DFT results

In the lab, Cr2GaC (P63/mmc) shows a density of 6.81 g/cm³ (theoretical density from lattice parameters).
Task: estimate the r²SCAN result for chromium gallium carbide in P63/mmc, no. 194.
Answer: crystallographic density Dx 6.50 g/cc, energy relative to competing phases -36 meV/atom, cohesive energy (E_coh) 4.46 eV atom⁻¹ and total density of states (TDOS) at EF 0.37 per eV per atom

Q: What does GGA-PBEsol give for NiCu2 in P-3m1, no. 164?
A: The bulk modulus K is 191 GPa.

Task: estimate the r²SCAN result for MgZr3Pd12 in P4/mmm.
Answer: crystallographic density Dx 10.33 g/cc, energy relative to competing phases -5 meV/atom, cohesive energy (E_coh) 5.03 eV atom⁻¹ and total density of states (TDOS) at EF 0.27 per eV per atom

Task: estimate the r²SCAN result for a (112)-oriented surface of Sr4Ca11CrO16 in I4/mmm, no. 139.
Answer: VBM depth below vacuum 2.48 eV

Q: What does HSE06 give for NaGeTaO5 in C2/c, no. 15?
A: The calculated band gap is 5.13 eV.

Task: estimate the HSE06 without dispersion (on r2SCAN+D4's structures) result for ZrP2O6F2 in P-3m1 (scheme: MBD-FI, parts: layers).
Answer: exfoliation energy E_exf at the HSE06 level with no vdW term -3.5 meV/Å²

Task: estimate the r²SCAN result for RuTaO4 in I41md, no. 109 (metal: Li).
Answer: onset voltage of reduction relative to lithium 3.13 V and Li capacity of the first reduction step 26 mAh/g

Task: estimate the r²SCAN result for the (11-20) surface of CaCu3Al2 in P6/mmm.
Answer: workfunction 3.96 eV

In the lab, CaMnO3 (Pnma) shows an ordered moment of 2.7 μB (perovskite, for Mn, 97% of Mn as Mn4+).
Q: What does r²SCAN give for calcium manganate in Pnma, no. 62?
A: The largest atom-resolved magnetic moment is 2.41 Bohr magnetons, the μ_0M_s is 0.00 T and the ferromagnetic stabilization energy relative to the lowest competing magnetic order is -42 meV per magnetic atom.

Q: What does HSE06 give for GdTiSbO6 in Pna21?
A: The calculated band gap is 4.50 eV.

Task: estimate the HSE06 result for Pb6GeO8 in F-43m, no. 216.
Answer: calculated band gap 3.22 eV

Task: estimate the r²SCAN result for caesium ruthenate in Pnma, no. 62.
Answer: wavenumber of the strongest IR band 769 cm⁻¹, band strength A of the most intense infrared absorption 654 km/mol per formula unit, summed intensity of all IR-active modes per unit volume 15.64 km/mol per Å³, IR intensity ratio I_max/ΣI 26 % and maximum zone-center phonon frequency without the nonanalytic correction 846 cm⁻¹

Q: What does DD-r2SCANH give for CNSOF5 in P-1, no. 2?
A: The lowest direct band-to-band transition energy minus band gap in DD-r2SCANH is 0.12 eV.

Task: estimate the r²SCAN result for the (312) surface of CdZn15Be16Te32 in I-4m2 (remark: may be polar).
Answer: surface energy 0.58 J/m2

Q: What does r2SCAN+rVV10 give for ScCuSn in P63mc, no. 186?
A: The bulk modulus K is 96 GPa.

Q: What does r²SCAN give for a sulfur interstitial defect (S_i) in Fe7Ni3 in C2/m, no. 12?
A: The binding energy of an extra sulfur atom to the host lattice is -1.32 eV, the volume occupied by a single inserted S atom is 17.8 Å^3 and the change in the cell's net magnetic moment due to a single sulfur interstitial is -1.29 Bohr magnetons.

Task: estimate the r2SCAN+rVV10 result for KTl3Se2 in C2/m, no. 12.
Answer: modulus of elasticity in shear 5 GPa and modulus of elasticity 15 GPa

When LiGaO2 (Pna21) is measured, the band gap is 5.6 eV (powder, optical band gap).
Task: estimate the HSE06 result for beta-lithium gallium oxide.
Answer: calculated min. direct gap 5.09 eV

Task: estimate the r²SCAN result for Y4Ag3In in R-3m, no. 166.
Answer: r²SCAN adsorption energy of OH -2.70 eV

Task: estimate the r²SCAN result for Tb3Au2In3 in P-62m.
Answer: volume 24.3 Å³ per atom

Q: What does r2SCAN+rVV10 give for AgSb15Si16Te48 in R3, no. 146?
A: The bulk modulus K is 25 GPa.

Task: estimate the r²SCAN result for LiPb3 in I4/mmm.
Answer: modulus of elasticity in shear 7 GPa and modulus of elasticity 19 GPa

Measurements on InN (P63mc) find a formation enthalpy of -4.8 kcal/mol (298 K).
Task: estimate the r2SCAN+rVV10 result for B1 indium(III) nitride.
Answer: enthalpy of formation -0.02 eV atom⁻¹

Q: What does r²SCAN give for KAg4Te3 in P4/mmm, no. 123?
A: The crystallographic density Dx is 6.39 g/cc, the energy relative to competing phases is 21 meV/atom, the cohesive energy (E_coh) is 2.74 eV atom⁻¹ and the total density of states (TDOS) at EF is 0.32 per eV per atom.